r2SCAN meta-GGA gives Rb$_{5}$AuO$_{2}$Te (No. 123) (remark: without LO-TO splitting) a top optical phonon of 584 cm⁻¹.

DFT (PBEsol) predicts that chalcopyrite silver indium ditelluride (P = 0.5 GPa) (remark: without LO-TO splitting) has a top optical phonon of 168 cm⁻¹. Experiment gives AgInTe2 (I-42d) at ambient pressure a highest zone-centre phonon of 168 cm⁻¹ (far-infrared reflectivity).

r2SCAN meta-GGA gives In$_{4}$PAsSb$_{2}$ (No. 156) (remark: without LO-TO splitting) a top optical phonon of 302 cm⁻¹.

HSE06 hybrid DFT gives KTlH$_{2}$F$_{4}$ (No. 97) (remark: without LO-TO splitting) a top optical phonon of 1341 cm⁻¹.

PET-OMAD-S (machine-learned potential) predicts that La$_{2}$Pd$_{2}$PBiO$_{2}$ (No. 99) (P = 2.5 GPa) (remark: without LO-TO splitting) has a top optical phonon of 350 cm⁻¹.

DFT (PBEsol) gives Ta$_{2}$ZnAl (No. 38) (+3% (001) biaxial strain) (remark: without LO-TO splitting) a top optical phonon of 356 cm⁻¹.

r2SCAN meta-GGA predicts that Cd3Zn3SeTe5 (P3m1) (at 1.5 GPa) (remark: without LO-TO splitting) has a top optical phonon of 225 cm⁻¹.

HSE06 hybrid DFT predicts that NbRh (No. 123) (applied [100]–[001] shear of +2.4%) (remark: without LO-TO splitting) has a top optical phonon of 225 cm⁻¹.

rev-vdW-DF2 gives Li$_{2}$Tl$_{2}$STe$_{3}$ (No. 5) (remark: without LO-TO splitting) a top optical phonon of 389 cm⁻¹.

r2SCAN meta-GGA predicts that Fe4Ir (I4/m) (+1% uniaxial strain along [110]) (remark: without LO-TO splitting) has a top optical phonon of 300 cm⁻¹.

CHGNet 0.3.0 (machine-learned potential) gives In$_{3}$AlP$_{2}$As$_{2}$ (No. 156) (ε_[1$\bar{1}$00] = -4.5%, uniaxial) (remark: without LO-TO splitting) a top optical phonon of 269 cm⁻¹.

PET-OMat-S (machine-learned potential) gives La$_{2}$AsTe (No. 123) (remark: without LO-TO splitting) a top optical phonon of 169 cm⁻¹.